{"compound": "Ti5Al11", "space_group": "P4mm", "system": "neutral Ti antisite on the Al site (Ti_Al) (site 1 of 7), 32-atom supercell", "method": "TM", "density of states within about 0.4 eV of the Fermi level [states/eV per atom]": 0.544}
{"compound": "FeTaTe3", "space_group": "P21/m", "method": "r²SCAN+D3(BJ)", "net magnetic moment [μB/atom]": 0.44}
{"compound": "Pd2Cu7Al2Sn", "space_group": "Imm2", "method": "BEEF-vdW", "remark": "doubtful: it includes the strain energy of another functional's geometry", "formation energy [eV/atom]": -0.21}
{"compound": "RhAl3", "space_group": "P63/mmc", "system": "(11-20) surface, 4.3 Å film", "method": "r²SCAN+D3(BJ)", "surface energy [J/m2]": 1.71}
{"compound": "xenotime-type DyAsO4", "method": "r2SCAN", "volume [Å³/atom]": 13.2, "expt.": "volume 13.10 Å³/atom (diffraction)"}
{"compound": "LaIr(10-10) surface", "space_group": "P63/mmc", "system": "3.8 Å thick film", "method": "r²SCAN+SOC", "surface energy [J/m2]": 1.11}
{"compound": "Co3PdNi2(110) surface", "space_group": "P4/mmm", "system": "7.1 Å thick film", "method": "LDA", "net magnetic moment [μB/atom]": 1.19}
{"compound": "LaAsTe", "space_group": "Pnma", "method": "HSE06", "density [g/cm³]": 6.672, "mean distance to the nearest neighbour [Å]": 2.995, "lattice constant a [Å]": 7.874, "lattice constant b [Å]": 4.168, "lattice constant c [Å]": 10.36, "mean distance from La to its 9 nearest neighbours [Å]": 3.253, "expt.": "a = 7.835, b = 4.172, c = 10.299 Å (153 K, diffraction, on the paper's own axes)"}
{"compound": "Zr2TiRuN4", "space_group": "P21/m", "system": "(010) surface, 8.0 Å film", "method": "r2SCAN", "work function [eV]": 3.21}
{"compound": "RhNi3(0001) surface", "space_group": "P63/mmc", "system": "8.2 Å thick film", "method": "PBEsol", "remark": "doubtful", "density of states within about 0.2 eV of the Fermi level [states/eV per atom]": 1.582}
{"compound": "Pd5SnTe2", "space_group": "I4/mmm", "method": "PBEsol+DMFT", "largest lasting moment of a d shell in the paramagnet [μB]": 0.016, "largest instantaneous moment of a d shell [μB]": 0.723, "mass enhancement of the quasiparticles": 1.026}
{"compound": "ordered Ge0.5Si0.5O2", "space_group": "I41md", "system": "neutral O vacancy (V_O) (next to 2 Ge and 1 Si), vs. pure elements, 48 atoms/cell", "method": "PBEsol", "formation energy [eV]": 4.99}
{"compound": "HfTi3Se8", "space_group": "P-3m1", "method": "r²SCAN+D3(BJ)", "volume [Å³/atom]": 22.6}
{"compound": "WRhPt(110) surface", "space_group": "I4mm", "system": "11.7 Å thick film", "method": "r2SCAN", "work function [eV]": 4.89}
{"compound": "monoclinic ScOF", "space_group": "P21/c", "system": "(010) surface, 5.1 Å film", "method": "HSE06", "ionization energy [eV]": 4.71}
{"compound": "ZnTa2O6(100) surface", "space_group": "Imm2", "system": "5.6 Å thick film", "method": "r2SCAN", "electron affinity [eV]": 2.88}